Task: estimate the PBEsol result for K2RuCl6 (P-3m1).
Answer: density of states N(E) averaged over approximately EF ± 0.2 eV 0.550 states/eV per atom and spin polarization near the Fermi level -99.36 %

Q: What does r²SCAN give for orthorhombic BaGe2Ru2 (Fddd) (biaxial ε∥ = +1.5%, (010) plane)?
A: The density of states N(E) averaged over approximately EF ± 0.2 eV is 0.269 states/eV per atom, the E_strain is 5.046 meV/atom and the avg. in-plane stress (+ = tension) is 2.517 GPa.

Q: What does GW (G₀W₀@PBEsol) give for hexagonal GaO3Sc (P63/mmc)?
A: The computed direct gap Eg,dir is 3.561 eV.

Q: What does PBEsol give for trigonal Co2Ge3Pt5Si (P3m1)?
A: The density is 13.65 g/cc, the avg. NN distance rNN is 2.434 Å, the lattice parameter a is 3.941 Å, the c-axis lattice parameter is 12.12 Å and the mean first-shell distance at the Pt site is 2.821 Å.

Q: What does HSE06 give for cubic Ba4Bi3LiO12 (Im-3m) (+2% strain along the [111] axis, no transverse cell relaxation) (remark: doubtful: two programs disagree under PBEsol)?
A: The computed bandgap energy is 1.99 eV.

Task: estimate the MACE-MPA-0+D3(BJ) (machine-learned potential) result for monoclinic HfPtSSe3 (Pm).
Answer: lowest optical phonon frequency at Γ (imaginary shown as negative) 61.63 cm⁻¹

Q: What does MGGAC give for orthorhombic Al4N5Sc (Immm) (biaxial ε∥ = -3.6%, (001) plane)?
A: The E_onset (α = 10 μm⁻¹) is 4.666 eV, the reflectivity R(λ = 589 nm) is 16.12 %, the index of refraction n for 589 nm light is 2.341, the Im(ñ) at 589 nm is 0.000, the index of refraction n for 193 nm light is 2.490 and the Im(ñ) at 193 nm is 0.597.
When Al0.8Sc0.2N (wurtzite, P63mc) is measured, the refractive index is 2.124 (film, at 1550 nm, in the basal plane, prism coupling).

Task: estimate the HSE06 result for trigonal Ca2O3Y (P-3m1).
Answer: lowest optical phonon frequency at Γ (imaginary shown as negative) 145.8 cm⁻¹

Task: estimate the r²SCAN result for orthorhombic Fe2Ni5Pd5 (Pmm2) (Pmm2 chemical order, 38% hetero-pairs).
Answer: magnetization M 0.96 μB/atom

Task: estimate the PBEsol result for hexagonal scandium monophosphide (P-6m2) (ε_[11-20] = -1.5%, uniaxial).
Answer: density of states N(E) averaged over approximately EF ± 0.2 eV 0.149 states/eV per atom, E_strain 1.767 meV/atom and uniaxial tensile stress (negative in compression) -1.941 GPa

Task: estimate the GW (G₀W₀@HSE06) result for tetragonal silver orthothiophosphate (I-42m) (biaxial ε∥ = -3%, (001) plane).
Answer: computed bandgap energy 2.42 eV
Experiment gives unstrained Ag3PS4 (Pmn21) a band gap of 2.43 eV (powder, diffuse reflectance).

Task: estimate the PET-MAD-S 1.6 (machine-learned potential) result for monoclinic Ca3MgMo4O16 (C2).
Answer: average volume per atom 12.2 Å^3/atom